r2SCAN+rVV10 gives a free-standing 2D crystal of BN (boron nitride) (P6̄m2) (2-layer slab) (remark: doubtful) an ionization energy of 6.09 eV. HSE06@PBE predicts that a free-standing 2D crystal of 2H-tungsten disulfide (2-layer slab) has an ionization energy of 5.56 eV. Experiment gives WS2 (R3m) an ionisation energy of 5.74 eV (film, 1 layer). GGA-PBEsol predicts that the (112̄0) face of indium gallium scandium nitride (InGa₂ScN₄) (P3m1) (film 8.4 angstroms in thickness) has an ionization energy of 4.94 eV. LDA predicts that a free-standing 2D crystal of Sc₂Te₃ (scandium(III) telluride) (R3̄m) (3-layer slab) has an ionization energy of 5.23 eV. vdW-DF2 gives the (11-20) surface of ZnGeN2 (R3m) (4.8 Å film) an ionization energy of 5.87 eV. HSE06@PBE gives a sheet of SnSSe (C2/m) (2 layers) an ionization energy of 6.55 eV. GGA-PBEsol gives the (1 0 0) face of gallium aluminum phosphide (GaAl₄P₅) (Imm2) (film 7.7 angstroms in thickness) an ionization energy of 5.69 eV. r²SCAN predicts that a sheet of LuTlAsCl (R3m) (2 layers) (remark: doubtful) has an ionization energy of 5.13 eV. HSE06+D3(BJ) gives a (1 0 0)-oriented In₃P₂Sb surface (I4̄m2) (film 6.5 angstroms in thickness) an ionization energy of 5.04 eV. HSE06@PBE gives a (0 1 0)-oriented GeSnO₄ surface (Cmmm) (film 10.0 angstroms in thickness) an ionization energy of 8.54 eV. revPBE gives the (010) surface of Na3PN2O6 (Imm2) (5.2 Å film) an ionization energy of 4.75 eV. HSE06@PBE predicts that a (1 1 0)-oriented zincblende tin carbide surface (F4̄3m) (5.4 Å slab, dangling bonds saturated with H) has an ionization energy of 5.17 eV. r2SCAN+rVV10 gives the (001) surface of HfMoN2O2 (C2/m) (13.0 Å film) an ionization energy of 7.32 eV. HSE06@PBE gives a (110) surface slab of GaN (gallium nitride) (around 8 Å in thickness) an ionization energy of 6.59 eV. LDA predicts that a (112̄0)-oriented InGa₂SbAs₂ surface (P3m1) (film 4.2 angstroms in thickness) has an ionization energy of 5.22 eV. GGA-PBEsol predicts that the (3 1 1) face of CaCl₂ (calcium chloride) (Fm3̄m) (film 10.0 angstroms in thickness) has an ionization energy of 7.97 eV. HSE06@PBE gives a (1 0 0)-oriented ZrOSe surface (P4/nmm) (film 3.6 angstroms in thickness) an ionization energy of 6.10 eV. r²SCAN gives a (112̄0)-oriented rhombohedral germanium telluride surface (film 4.2 angstroms in thickness) an ionization energy of 4.74 eV. LDA predicts that a (112̄0)-oriented wurtzite zinc selenide surface (film 7.9 angstroms in thickness) has an ionization energy of 6.04 eV. Experimentally, ZnSe (F-43m) has an ionisation energy of 6.82 eV (vacuum-cleaved surface). HSE06@PBE gives a (101̄0)-oriented Pb₃SeTe₂ surface (P3̄m1) (film 7.9 angstroms in thickness) an ionization energy of 5.03 eV. revPBE+D3 predicts that a free-standing 2D crystal of cadmium magnesium zinc chloride (Cd₂MgZnCl₈) has an ionization energy of 7.98 eV. GGA-PBEsol gives a (112̄0)-oriented InGaPSb surface (R3m) (film 8.4 angstroms in thickness) an ionization energy of 4.83 eV. GGA-PBEsol gives a (112̄0)-oriented AlBN₂ surface (R3m) (film 5.7 angstroms in thickness) an ionization energy of 5.34 eV. revPBE gives the (10-10) surface of wurtzite GaP (P63mc) (13.3 Å film) an ionization energy of 5.13 eV. In the lab, GaP (F-43m) shows an ionisation energy of 5.86 eV. LDA gives the (112̄0) face of scandium thallium sulfide (ScTlS₂) (P6₃/mmc) (film 7.5 angstroms in thickness) an ionization energy of 5.01 eV. r²SCAN predicts that a (101̄0)-oriented Li₂HCl surface (R3̄m) (film 6.7 angstroms in thickness) has an ionization energy of 5.15 eV. HSE predicts that a free-standing 2D crystal of magnesium manganese zinc chloride (MgMnZn₂Cl₈) has an ionization energy of 7.97 eV. r²SCAN predicts that the (112̄0) face of tin silicide (SnSi₃) (R3m) (6.1 Å slab, dangling bonds saturated with H) has an ionization energy of 4.99 eV. GGA-PBEsol gives the (0 1 0) face of magnesium cadmium oxide (Mg₃Cd₂O₅) (Immm) (film 4.4 angstroms in thickness) an ionization energy of 5.14 eV. LDA predicts that a free-standing 2D crystal of HfZrS₂Se₂ (P2/m) (2-layer slab) has an ionization energy of 5.95 eV. PBE+D3(BJ) predicts that a sheet of GaS (P63mc) (1 layer) has an ionization energy of 6.27 eV. In experiments on GaS (P63/mmc), the ionisation energy is 6.5 eV. vdW-DF-cx gives a (1 0 0)-oriented In₄S₅Se surface (C2) (film 14.6 angstroms in thickness) an ionization energy of 5.92 eV.